DFT results

## Rb2S3 (space group Cmc21), on the lattice of K2S3
PBE results
effective mass of electrons: 0.56 m_0

## SiC (space group P63/mmc)
r2SCAN results
D(E) averaged from about 0.2 eV below to about 0.2 eV above E_F: 0.072 states/eV per atom
energy per atom referenced to the P3m1 structure: 859.7 meV atom⁻¹

## Ca2ZnN2 (calcium zinc nitride) (space group I4/mmm), +2.4% (001) biaxial strain, out-of-plane dimension fixed
PBE results
theoretical lowest direct bandgap: 1.006 eV
observed: unstrained Ca2ZnN2 (crystalline Ca2ZnN2, I4/mmm): smallest direct gap 1.9 eV (powder)

## InAlB2N4 (space group R3m)
PBEsol results
cell volume per atom: 9.2 Å³ per atom

## In2GaAlN4 (indium gallium aluminum nitride) (space group I-4), under biaxial strain of +3% in the (001) plane
GFN1-xTB (tight binding) results
cell volume per atom: 15.0 Å³ per atom

## TaAg intermetallic (space group Cmmm), at the lattice parameters of WAg
PET-OMat-S (machine-learned potential) results
lowest zone-center optical phonon frequency (negative if imaginary): -44.18 cm^-1

## K2LuAgI6 (space group Fm-3m)
PET-OMat-S (machine-learned potential) results
remark: without LO-TO splitting
maximum zone-center phonon frequency (no LO-TO splitting): 132 cm^-1

## Ag12Sn3Sb (silver tin antimonide) (space group Pmm2)
PET-OMat-S (machine-learned potential) results
lowest zone-center optical phonon frequency (negative if imaginary): 23.60 cm^-1

## B2SbAs (space group P-4m2)
r2SCAN results
bulk modulus B_0: 119 GPa

## Ga3AsSb2 (space group Imm2)
PBEsol results
θ_D from elastic constants: 273.6 K

## InGa4N5 (indium gallium nitride) (space group R3m)
PET-OMat-S (machine-learned potential) results
ΔE_f: -0.36 eV per atom

## KBiCl4, sheet, on the lattice of AgBiCl4
LDA results
ionization energy: 7.82 eV